Computed values

1. AlInN2 in P2/m, P2/m order with 67% unlike pairs: GGA-PBEsol volume 10.7 Å³ per atom
2. CuAu-ordered In<sub>0.5</sub>Ga<sub>0.5</sub>P in P-4m2: GGA-PBEsol volume 22.6 Å³ per atom
3. SrAg<sub>2</sub>Si<sub>2</sub> in I4/mmm: GGA-PBEsol volume 19.6 Å³ per atom [measured: volume 20.11 Å³/atom (diffraction)]
4. alpha-zinc orthovanadate, under biaxial strain of +2.4% in the (100) plane: r2SCAN meta-GGA volume 11.4 Å³ per atom
5. In<sub>7</sub>N<sub>4</sub>P<sub>3</sub> in R3m: PET-MAD-S 1.6 (machine-learned potential) lowest optical phonon at the zone centre (negative if imaginary) 31.00 cm⁻¹
6. BaAl<sub>2</sub>SnO<sub>6</sub> in P4/mmm: rigid-ion Morse (force field) volume 10.7 Å³ per atom
7. BaSrHfTiO<sub>6</sub> in Pmm2: GGA-PBE mean electron mass 0.70 electron masses
8. RuCo2 in Amm2: GGA-PBE net moment 0.65 μB per atom